PBE gives YLiOSe (P3m1) an average volume per atom of 19.2 Å^3/atom.
PBEsol gives HfTi6C2N5 (R3m) (under biaxial strain of -3.6% in the (0001) plane, other dimensions fixed) an average distance from each atom to its closest neighbor of 2.073 angstrom, a minimum distance from Hf to its nearest neighbors of 2.160 angstrom and a distance from hafnium to the furthest atom in its first coordination sphere of 2.170 angstrom.
PBEsol predicts that Cu2ScAlO4 (P-3m1) (in the Cu2GaAlO4 lattice) has an average distance from each atom to its closest neighbor of 1.851 angstrom and an avg. NN distance at the Sc site (6 neighbors) of 2.024 angstrom.
AM05 gives LiGaGe (P63mc) (+2% equibiaxial strain in (0001)) an average volume per atom of 17.7 Å^3/atom. Measurements on unstrained LiGaGe (P63mc) find a volume of 17.07 Å³/atom (diffraction).
PBE gives CoCrGe2 (P21) (uniaxial ε_[001] = -3%, ε_⊥ = 0) an electronic DOS in a window of about ±0.2 eV centered on the Fermi energy of 0.720 states/eV per atom, a spin polarization P close to the Fermi level of -16.15 %, a max. atomic spin moment m_s of 0.799 μB, an elastic strain energy of 10.02 meV per atom and a tension-positive uniaxial stress of -8.418 GPa.
r2SCAN gives Sr2PbNbO6 (P4/mmm) an electronic DOS in a window of about ±0.2 eV centered on the Fermi energy of 0.084 states/eV per atom.
SevenNet-0 (machine-learned potential) gives HfZrO4 (Pmmn) (+0.5% uniaxial strain along [100]) an average volume per atom of 11.5 Å^3/atom.
LDA gives Rb2Cr2O7 (C2/c) an average volume per atom of 16.1 Å^3/atom. Measurements on Rb2Cr2O7 (C2/c) find a volume of 17.69 Å³/atom (diffraction).
SevenNet-0 (machine-learned potential) gives Mg2PtGa (F-43m) (remark: without LO-TO splitting) a highest-frequency Γ mode without LO–TO splitting of 264 cm^-1.
PBE predicts that Co3Ni3Cd2C2 (P4mm) has a length of lattice vector a of 3.848 angstrom, a lattice parameter c of 7.693 angstrom, a density of 8.773 g/cm³ and an average distance from each atom to its closest neighbor of 2.072 angstrom.
PET-OMat-S (machine-learned potential) gives Na5YSe2S2 (P21) an average volume per atom of 26.3 Å^3/atom.
HSEsol gives PbMgFeH6 (F-43m) (at p = 16 GPa) a calculated minimum direct energy gap of 1.926 eV.
LDA predicts that MoAsF (P-6m2) (remark: doubtful: it includes the strain energy of another functional's geometry) has a heat of formation of -0.77 eV per atom.
Stillinger-Weber (force field) predicts that Cd2HgZnS4 (P3m1) has a Hill shear modulus of 35.66 GPa, a Young's modulus (Voigt–Reuss–Hill average) of 92.09 GPa, a single-crystal elastic constant C11 of 124.6 GPa, a single-crystal elastic constant C12 of 48.72 GPa, a single-crystal elastic constant C13 of 46.29 GPa and a single-crystal elastic constant C33 of 129.7 GPa.
PBEsol gives CaBr2 (Pnnm) (in the CaCl2 lattice) an average distance from each atom to its closest neighbor of 2.771 angstrom and an avg. NN distance at the Br site (3 neighbors) of 2.776 angstrom.
PBEsol gives NaS (Pm-3m) an average volume per atom of 18.7 Å^3/atom. In experiments on NaS (R-3m), the volume is 26.23 Å³/atom (diffraction).
LDA gives Sr3Ti2PbO9 (P4/mmm) an average volume per atom of 12.6 Å^3/atom.
r2SCAN predicts that TiWSi4 (Amm2) (ε_[001] = -1.2%, uniaxial) has a length of lattice vector a of 3.866 angstrom, a unit-cell parameter b of 3.376 angstrom, a lattice parameter c of 12.74 angstrom, a density of 6.873 g/cm³, an average distance from each atom to its closest neighbor of 2.550 angstrom and a minimum distance from Ti to its nearest neighbors of 2.621 angstrom.
SCAN predicts that HfSi2 (Fm-3m) has an electronic DOS in a window of about ±0.2 eV centered on the Fermi energy of 0.781 states/eV per atom, an average Fermi velocity of 4.398 10⁵ m/s and an energy relative to the Cmcm phase of 853.1 meV per atom.
r2SCAN predicts that KNaNiF4 (Fmm2) (+2% biaxial strain in the (110) plane, other dimensions held) has a net magnetic moment μ of 0.00 μB per atom.
EAM (force field) gives TiWCo6 (P4/mmm) a K_0 of 170 GPa.
LDA predicts that Ge5Sn (I-4m2) has an electronic DOS in a window of about ±0.2 eV centered on the Fermi energy of 0.044 states/eV per atom.
r2SCAN predicts that Cu2S (Pn-3m) has a K_0 of 71 GPa.
PBEsol predicts that Li2TaNbSe6 (R3) has a heat of formation of -0.77 eV per atom.